First-principles data

BLYP run on SrZnC2O6 [R-3], -0.75% biaxial strain in the (10-10) plane finished: volume = 12.4 A^3/atom
PET-MAD-S 1.6 (machine-learned potential) run on Rb2LiIrCl6 [I4/m, #87] (remark: doubtful) finished: volume = 24.3 A^3/atom
HSEsol run on Sr2CuZn [R3m], +1.2% uniaxial strain along [11-20] finished: volume = 32.6 A^3/atom
MACE-MPA-0 (machine-learned potential) run on RuNi2Cu [P-6m2, #187], -0.75% uniaxial strain parallel to [1-100] finished: volume = 12.0 A^3/atom
HSE06 run on Hf3NbAl2C2 [P3m1, #156] finished: volume = 16.0 A^3/atom
r²SCAN+SOC run on InGa2AlN2As2 [Pm] finished: volume = 17.3 A^3/atom
r²SCAN run on TlInTeS4 [I-4, #82] finished: volume = 27.4 A^3/atom
MACE-MPA-0 (machine-learned potential) run on CsAuTe [Cmcm, #63] finished: volume = 45.2 A^3/atom; vs experimental value: CsAuTe (Pmma): volume = 39.55 Å³/atom (diffraction)
PBEsol run on In2Al2NP3 [Pmm2, #25], -1.5% uniaxial strain parallel to [010] finished: volume = 19.7 A^3/atom
PBEsol run on VGe [P213, #198] finished: volume = 14.0 A^3/atom
rMS-RPBEl run on LiTaRuGe [F-43m, #216] finished: volume = 14.0 A^3/atom
MS1 run on Ti2Si [I4/mcm, #140] finished: volume = 15.5 A^3/atom
WC run on K2Te [Fm-3m], +1.5% uniaxial strain along [001] finished: volume = 44.9 A^3/atom; vs experimental value: unstrained K2Te (Fm-3m): volume = 45.15 Å³/atom (diffraction)
vdW-DF-C09 run on NbNi2 [Immm, #71] finished: volume = 12.7 A^3/atom
PBEsol run on LuBiV2O8 [I-4m2, #119] finished: volume = 13.5 A^3/atom
GFN1-xTB (tight binding) run on SiSn [C2/c, #15] finished: volume = 26.7 A^3/atom